Compound; Space group; Theory; V/N [Å³/atom]; experimental value
Mn3TlAuO8; Cm; PBEsol; 11.4; -
NaCl-type CsCl; -; PBE+D3(BJ); 42.2; volume 43.24 Å³/atom (diffraction)